Computed values

We ran HSE06 on LiTi2C (R3m) and found that its N(E) within ~0.2 eV of EF is 0.703 states/eV per atom and its ⟨vF⟩ is 2.467 10⁵ m/s.
When Cd1 Cl6 K1 Sb1 (#149) (-2% biaxial strain in the (0001) plane) is calculated with r2SCAN, the volume is 30.8 Å³ per atom.
When CaNb2O6 (C2/m) (-1% biaxial strain in the (001) plane) is calculated with vdW-DF, the strain energy is 1.684 meV atom⁻¹ and the mean in-plane normal stress in the tension-positive convention is -1.924 GPa.
When Cd1 Cs2 F6 K1 (#12) is calculated with HSE06, the volume is 20.7 Å³ per atom.
When HfVCS (P-6m2) is calculated with PET-MAD-S 1.6 (machine-learned potential), the frequency of the lowest Γ-point optical mode (negative values denote imaginary frequencies) is 83.62 cm-1.
When C3 Sc8 Si3 (#5) is calculated with PET-OMat-S (machine-learned potential), the GH is 47.27 GPa, the Young's modulus (Voigt–Reuss–Hill average) is 117.5 GPa, the max. Γ phonon freq. (computed cell) is 559.5 cm-1, the polycrystalline Poisson's ratio ν (Hill average) is 0.243, the longitudinal wave speed cL in a polycrystal is 6.513 km/s and the isotropic aggregate VS is 3.796 km/s.
When Ga2 In2 S3 Se1 (#8) is calculated with optB88-vdW, the electron effective mass m* is 0.15 mₑ.
We ran PBEsol on Al6P2AsSb3 (P3m1) and found that its frequency of the lowest Γ-point optical mode (negative values denote imaginary frequencies) is 35.46 cm-1, its mean κ_lat (T = 300 K) is 17.00 W/mK, its basal-plane (⊥ c) lattice thermal conductivity at T = 300 K is 20.73 W/mK and its mean phonon thermal conductivity κph at 300 K, excluding phonon-isotope scattering is 17.14 W/mK.
When Au1 La2 Li1 O2 Te2 (#115) (+1.5% biaxial strain in the (001) plane, other dimensions held) is calculated with r2SCAN+D3(BJ) (remark: without LO-TO splitting), the top zone-centre optical mode is 401 cm-1.
We ran TM on TiO2(B) (#12) (+0.5% uniaxial strain along [010]) and found that its computed minimum direct energy gap is 3.017 eV. Experimentally, unstrained TiO2 (anatase, I41/amd) has a smallest direct gap of 3.98 eV (experiment quoted from earlier work).
When Ca1 Cu1 P1 (#194) is calculated with HSE06 (remark: doubtful), the computed minimum direct energy gap is 1.518 eV.
When In4 S1 Se2 Te1 (#8) is calculated with LDA, the formation energy is -0.47 eV atom⁻¹.
We ran vdW-DF2 on Be1 Hg4 Se5 (#82) (+2% biaxial strain in the (001) plane) and found that its computed E_gap is 0.00 eV.
When ordered Hf0.5Ti0.5Nb4 (#65) is calculated with r2SCAN, the N(E) within ~0.2 eV of EF is 1.496 states/eV per atom.
We ran r2SCAN-L on Al2 Mo1 Pt1 (#123) (-2% biaxial strain in the (001) plane) and found that its N(E) within ~0.2 eV of EF is 0.763 states/eV per atom, its ⟨vF⟩ is 2.841 10⁵ m/s, its strain energy is 4.323 meV atom⁻¹ and its mean in-plane normal stress in the tension-positive convention is -2.356 GPa.
When Ga2Al3PAs4 (R3m) is calculated with HSE06, the formation energy is -0.58 eV atom⁻¹.
We ran r2SCAN on ScPt2Cu (I4/mmm) and found that its N(E) within ~0.2 eV of EF is 0.324 states/eV per atom, its ⟨vF⟩ is 6.572 10⁵ m/s, its ħω_p (directional average) is 5.185 eV, its bare in-plane plasma frequency ωp,ab is 4.967 eV, its unscreened plasma frequency along c is 5.595 eV and its ⟨ρλ⟩ (orientational average) is 13.23 10⁻¹⁶ Ω m².
When Be1 Te4 Zn3 (#215) is calculated with CAM-B3LYP, the computed E_gap is 5.12 eV.
When ZnHg4Se2Te3 (I-4m2) is calculated with PBEsol, the formation energy is -0.21 eV atom⁻¹.
When Rb4SSe (P4/mmm) is calculated with HSE06, the C33 is 28.51 GPa, the C44 is 6.43 GPa, the polycrystalline Poisson's ratio ν (Hill average) is 0.294, the longitudinal wave speed cL in a polycrystal is 2.921 km/s, the isotropic aggregate VS is 1.577 km/s and the elastic Debye temperature θD is 151.4 K.
When In2 Nb1 O8 V1 (#3) is calculated with r2SCAN, the theoretical density is 5.985 g/cm^3, the average distance from each atom to its closest neighbor is 1.897 Å, the a-axis length is 4.809 Å, the b is 5.729 Å, the lattice constant c is 5.052 Å and the angle between the a and c axes of the conventional cell is 91.64 deg.
We ran HSE06 on Bi2 Na1 O6 Y1 (#146) and found that its electron effective mass m* is 0.47 mₑ.
We ran PBEsol on Cs1 K1 O3 Sn2 (#5) and found that its frequency of the lowest Γ-point optical mode (negative values denote imaginary frequencies) is 52.72 cm-1, its one-third of the trace of the high-frequency dielectric tensor is 4.858 and its mean long-wavelength refractive index is 2.204.
We ran LMBJ on AlSb3S2Se4 (Cm) (remark: doubtful) and found that its directional harmonic mean hole mass ⟨1/mh*⟩⁻¹ is 0.853 mₑ.